Computed values

When CuPN2 (space group I-42d) is calculated with DFT-r2SCAN (remark: doubtful: two programs disagree under PBEsol), the average lattice thermal conductivity at 300 K is 16.48 W m⁻¹ K⁻¹, the basal-plane (⊥ c) lattice thermal conductivity at T = 300 K is 15.77 W m⁻¹ K⁻¹ and the κl,avg (300 K, no isotope scattering) is 16.54 W m⁻¹ K⁻¹.

When ZrSn3S6Se2 (space group C2/m) is calculated with PET-OMat-S (machine-learned potential), the bulk modulus is 35 GPa.

When Ti2TaC3 (space group P-3m1) is calculated with DFT-r2SCAN, the density of states within about 0.2 eV of the Fermi energy is 0.242 states/eV per atom.

We ran DFT (LDA) on La4Se3SAt4 (space group Cm) and found that its atomic volume is 36 Å³/atom.

We ran HSE12+SOC on Hf3ZrC4 (space group P-6m2) and found that its density of states within about 0.2 eV of the Fermi energy is 0.138 states/eV per atom.

When RbNa2CuSe2 (space group I4mm) is calculated with B3LYP, the calculated band gap is 3.1 eV.

We ran DFT-r2SCAN on MgCN2 (space group R-3m) and found that its lowest optical-branch frequency at the BZ center (negative for an imaginary mode) is 261.3 cm^-1, its average lattice thermal conductivity at 300 K is 27.80 W m⁻¹ K⁻¹, its basal-plane (⊥ c) lattice thermal conductivity at T = 300 K is 26.11 W m⁻¹ K⁻¹ and its κl,avg (300 K, no isotope scattering) is 28.91 W m⁻¹ K⁻¹.

When Cu2Sb-type MnAlGe (space group P4/nmm) (biaxial ε∥ = -1%, (110) plane) is calculated with DFT-r2SCAN, the magnetic moment per atom is 0.8 μB per atom. When MnAlGe (P4/nmm) is measured, the net moment is 0.567 μB/atom (extrapolated to 0 K, by magnetisation measurements, on a single crystal).